Computed values

TiSi5N8 (space group F-43m) by GFN1-xTB (tight binding) => VRH Poisson's ratio 0.240, aggregate compressional wave velocity V_P 10.05 km/s, transverse wave speed c_T in a polycrystalline solid 5.878 km/s, θ_D^el 930.4 K
cubic perovskite lead metastannate by optB88-vdW => VRH Poisson's ratio 0.248, aggregate compressional wave velocity V_P 5.283 km/s, transverse wave speed c_T in a polycrystalline solid 3.057 km/s, θ_D^el 415.5 K
zinc-blende gallium mononitride (space group F-43m) by PBEsol+D3 => VRH Poisson's ratio 0.265, empirically predicted hardness H_V 15.14 GPa, aggregate compressional wave velocity V_P 7.166 km/s, transverse wave speed c_T in a polycrystalline solid 4.050 km/s, θ_D^el 596.3 K [lab value: Knoop hardness = 1830 kgf/mm², or 17.95 GPa (zincblende); GaN (P63mc): longitudinal speed of sound = 7.8 km/s (from the single-crystal elastic constants), transverse speed of sound = 4.44 km/s (from the single-crystal elastic constants), Debye temperature = 600 K (298 K); GaN (wurtzite, P63mc): Poisson's ratio = 0.23]
alpha-caesium lead chloride by GGA-PBEsol => VRH Poisson's ratio 0.325, aggregate compressional wave velocity V_P 3.040 km/s, transverse wave speed c_T in a polycrystalline solid 1.549 km/s, θ_D^el 157.2 K [lab value: Poisson's ratio = 0.373 (cubic perovskite, single crystal, 323 K, isotropic Hill average from single-crystal elastic constants, ultrasonic pulse), longitudinal speed of sound = 2.594 km/s (cubic perovskite, 323 K, isotropic Hill average from single-crystal constants, pulse ultrasonic elastic constants), transverse speed of sound = 1.166 km/s (cubic perovskite, 323 K, isotropic Hill average from single-crystal constants, pulse ultrasonic elastic constants), Debye temperature = 119 K (cubic perovskite, single crystal, 323 K, from elastic constants, isotropic Hill average from single-crystal elastic constants, ultrasonic pulse)]
RuSe2 (space group Pa-3) by r²SCAN+D3(BJ)-ATM => VRH Poisson's ratio 0.221, aggregate compressional wave velocity V_P 6.012 km/s, transverse wave speed c_T in a polycrystalline solid 3.599 km/s, θ_D^el 456.0 K
SnSiGe2 (space group P-4m2) by optB88-vdW => VRH Poisson's ratio 0.227, empirically predicted hardness H_V 5.637 GPa, aggregate compressional wave velocity V_P 4.785 km/s, transverse wave speed c_T in a polycrystalline solid 2.845 km/s, θ_D^el 315.4 K
HfIr2 (space group Fd-3m) by LDA => VRH Poisson's ratio 0.288, aggregate compressional wave velocity V_P 5.140 km/s, transverse wave speed c_T in a polycrystalline solid 2.804 km/s, θ_D^el 369.5 K
zinc-blende gallium monophosphide (space group F-43m) by PBE+D3(BJ) => VRH Poisson's ratio 0.235, empirically predicted hardness H_V 8.023 GPa, aggregate compressional wave velocity V_P 6.112 km/s, transverse wave speed c_T in a polycrystalline solid 3.597 km/s, θ_D^el 434.7 K [lab value: Poisson's ratio = 0.244 (isotropic average of measured elastic constants), Knoop hardness = 950 kgf/mm² (25 g load, orientation-dependent), longitudinal speed of sound = 6.32 km/s (298 K), transverse speed of sound = 3.75 km/s, Debye temperature = 446 K (sphalerite)]